Computed values

| compound | space group | case | theory | remark | result | expt. |
|---|---|---|---|---|---|---|
| KSnF3 | R-3 | O substituting for F, 8.33% O | DFT-r2SCAN | - | calculated maximum gap around the Fermi energy 2.268 eV; calculated gap between the highest occupied and lowest unoccupied levels 1.007 eV | - |
| tetragonal Ba2CoSi2O7 | - | Cu-for-Co substitution (Cu_Co), 1 in 4 | DD-PBE0 | doubtful | calculated maximum gap around the Fermi energy 4.117 eV | - |
| zinc-blende ZnS | - | Co-for-Zn substitution (Co_Zn), 1 in 27 | B1WC | doubtful: the step to a band edge, which was taken from another method's bands, may not hold here | calculated maximum gap around the Fermi energy 2.951 eV; calculated gap between the highest occupied and lowest unoccupied levels 2.951 eV | undoped ZnS (F-43m): band gap 3.7 eV (295 K, optical transmission) |
| GeC | P6_3/mmc | - | rev-vdW-DF2 | - | calculated maximum gap around the Fermi energy 0.369 eV; calculated gap between the highest occupied and lowest unoccupied levels 0.369 eV | - |
| MgZn2Se2Te | Imm2 | Au substituting for Mg, 1 in 5 | r2SCAN+rVV10 | - | calculated maximum gap around the Fermi energy 0.971 eV; calculated gap between the highest occupied and lowest unoccupied levels 0.210 eV | - |
| CsRbCd2P2 | P-3m1 | C substituting for P, 1 in 8 | r2SCAN+rVV10 | doubtful: the moment doesn't fit the electron count, so bands are partly filled on this k-mesh | calculated maximum gap around the Fermi energy 0.392 eV; calculated gap between the highest occupied and lowest unoccupied levels 0.000 eV | - |
| InGa6AlN8 | P3m1 | neutral N vacancy (site 3 of 8), 48-atom cell | DFT-HSE06 | doubtful: the moment doesn't fit the electron count, so bands are partly filled on this k-mesh | calculated maximum gap around the Fermi energy 1.490 eV; calculated gap between the highest occupied and lowest unoccupied levels 0.000 eV; cell spin magnetic moment 0.500 Bohr magnetons; maximum site-projected spin moment 0.063 Bohr magnetons | - |
| In3Ga4As7 | R3 | - | PBE0-1/3 | - | calculated maximum gap around the Fermi energy 2.207 eV; calculated gap between the highest occupied and lowest unoccupied levels 2.207 eV | - |
| MnAuO3 | P-1 | - | DFT-HSE06 | not the ground state | calculated maximum gap around the Fermi energy 2.039 eV; calculated gap between the highest occupied and lowest unoccupied levels 2.039 eV; maximum site-projected spin moment 3.465 Bohr magnetons | - |
| SnSi2N4 | Pm | Ga-for-Si substitution (Ga_Si) (site 3 of 4), 1 in 8 | DFT-PBEsol | doubtful: the moment doesn't fit the electron count, so bands are partly filled on this k-mesh | calculated maximum gap around the Fermi energy 1.867 eV; calculated gap between the highest occupied and lowest unoccupied levels 0.000 eV | - |
| In3GaSe4 | R3m | neutral Ga vacancy, 32-atom cell | HSE06+D3(BJ) | - | calculated maximum gap around the Fermi energy 0.327 eV; calculated gap between the highest occupied and lowest unoccupied levels 0.000 eV | - |
| Th2NBiO | I-4m2 | - | WC | - | calculated maximum gap around the Fermi energy 0.336 eV; calculated gap between the highest occupied and lowest unoccupied levels 0.336 eV | - |